DFT results

Zr2Co2PbBi in P-4m2 / r²SCAN / density 9.97 g/cm³ / energy above competing phases 60 meV/atom / cohesive energy 4.60 eV/atom / states at Fermi level 0.99 per eV per atom
Li3RhF6 in R3 / r²SCAN / volume 10.0 Å³ per atom
Sr2MnFeO6 in R3m, neutral O vacancy / r2SCAN+U / change of the net moment by a vacancy 2 μB
ThNi2Sn2 in P4/nmm, (112) facet / RPBE / adsorption energy of C by RPBE 1.79 eV
ScCoSb in Pnma / r²SCAN / density 6.93 g/cm³ / energy above competing phases 98 meV/atom / cohesive energy 4.42 eV/atom / states at Fermi level 0.15 per eV per atom
scheelite strontium tungstate, (001) facet / r2SCAN+rVV10 / ionization potential 7.49 eV
bcc hafnium / GGA-PBE / volume 22.3 Å³ per atom [experiment: Hf (P63/mmc): volume 22.38 Å³/atom (diffraction)]
rhombohedral double perovskite lanthanum nickel manganite, neutral O vacancy, O-rich limit / r2SCAN+U / formation energy 4.32 eV
WS2, doped with 10^18.35 cm⁻³ Ta, grown at 700 °C with anion share 0.1 / HSE06 with charged-cell correction / acceptor level 0.189 eV
calcite LuBO3 in R-3c, ion: Cu, by: interstitial / the learned potential PET-MAD (on structures that it relaxed and DFT didn't) / migration barrier for interstitial Cu, by a learned potential 0.32 eV / migration barrier for interstitial Cu in all three directions, by a learned potential 1.08 eV
potassium sodium hexafluorosilicate in F-43m, site: K / an estimate of Eu²⁺'s light (r2SCAN+U ΔSCF and a learned potential's force constants) / estimated Stokes shift of Eu²⁺ 0.18 eV / estimated width of Eu²⁺'s emission band at 300 K 162 meV
EuPd3 in Pm-3m / r²SCAN / density 10.92 g/cm³